DFT results

fluorite MgF<sub>2</sub> (Fm-3m, no. 225) by GGA-PBE → V/N 10.4 Å3/atom; vs measured: MgF2 (P42/mnm): volume = 10.88 Å³/atom (diffraction)
hexagonal Cu<sub>9</sub>Ni (P-6m2, no. 187), uniaxial strain ε = +2% along [11-20] by GGA-PBEsol → V/N 11.3 Å3/atom
monoclinic HgCs<sub>2</sub>Cl<sub>4</sub> (P2<sub>1</sub>, no. 4), under biaxial strain of -1.6% in the (010) plane by GGA-PBEsol → V/N 35.1 Å3/atom; vs measured: unstrained HgCs2Cl4 (Pnma): volume = 35.14 Å³/atom (diffraction)
rhombohedral NbTaK<sub>2</sub>O<sub>6</sub> (R3m, no. 160), under biaxial strain of +3% in the (0001) plane by PW91 → V/N 13.8 Å3/atom
In5Al2N7 (C2), +1.6% biaxial strain in the (001) plane by GGA-PBEsol → V/N 14.1 Å3/atom
orthorhombic Ru<sub>3</sub>MoZr<sub>2</sub>Si<sub>3</sub> (Amm2, no. 38) by GGA-PBEsol → V/N 15.0 Å3/atom
tetragonal SnHfS<sub>4</sub> (P-4m2, no. 115), at p = 3 GPa by GGA-PBE → V/N 21.2 Å3/atom
Mg5HgO6 (P2/m) by MACE-MPA-0 (machine-learned potential) → V/N 10.5 Å3/atom
kappa-Al<sub>2</sub>O<sub>3</sub>, under biaxial strain of +2.4% in the (010) plane by PET-OMat-S (machine-learned potential) → V/N 9.5 Å3/atom; vs measured: unstrained Al2O3 (Pna21): volume = 9.03 Å³/atom (diffraction)
α-quartz GeO<sub>2</sub> (P3<sub>2</sub>21, no. 154) by GGA-PBE → V/N 14.4 Å3/atom; vs measured: volume = 13.54 Å³/atom (298 K, diffraction)
ZnIn2GeO6 (P-6m2) by MACE-MPA-0 (machine-learned potential) → V/N 12.5 Å3/atom
monoclinic Zn<sub>2</sub>Mg (C2/m, no. 12) by GGA-PBE → V/N 16.9 Å3/atom; vs measured: Zn2Mg (P63/mmc): volume = 16.23 Å³/atom (diffraction)
trigonal Sn<sub>2</sub>PbSe<sub>3</sub> (P-3m1, no. 164) by GGA-PBEsol → V/N 26.9 Å3/atom
orthorhombic NbVTaCN<sub>2</sub> (Amm2, no. 38) by r²SCAN → V/N 10.9 Å3/atom
Li2PbSbBi (P4mm) by MS2 → V/N 27.6 Å3/atom
monoclinic InSc<sub>4</sub>YN<sub>6</sub> (C2/m, no. 12), under biaxial strain of +0.8% in the (001) plane by SevenNet-0 (machine-learned potential) → V/N 12.4 Å3/atom
CuAl2-type NiZr<sub>2</sub>, under biaxial strain of -1.6% in the (001) plane by BLYP → V/N 18.9 Å3/atom; vs measured: unstrained NiZr2 (I4/mcm): volume = 18.47 Å³/atom (diffraction)
orthorhombic ordered Cd<sub>0.5</sub>Zn<sub>0.5</sub>O (Pmc2<sub>1</sub>, no. 26) by LDA → V/N 13.4 Å3/atom
tetragonal Al<sub>2</sub>GaP<sub>3</sub> (I-4m2, no. 119) by GFN1-xTB (tight binding) → V/N 21.8 Å3/atom
hexagonal VMoS<sub>4</sub> (P-6m2, no. 187) by vdW-DF-cx → V/N 17.2 Å3/atom
rhombohedral BiTlSe<sub>2</sub> (R-3m, no. 166), under biaxial strain of +1.2% in the (0001) plane by GGA-PBEsol → V/N 29.1 Å3/atom
α-Si<sub>3</sub>N<sub>4</sub>, under biaxial strain of -1% in the (0001) plane by PET-OMat-S (machine-learned potential) → V/N 10.5 Å3/atom; vs measured: unstrained Si3N4 (P31c): volume = 10.49 Å³/atom (diffraction)
orthorhombic AlInO<sub>3</sub> (Imma, no. 74), at p = 9 GPa by GGA-PBE → V/N 9.8 Å3/atom
orthorhombic Co<sub>2</sub>Al<sub>2</sub>WTi (Imm2, no. 44) by GGA-PBE → V/N 13.3 Å3/atom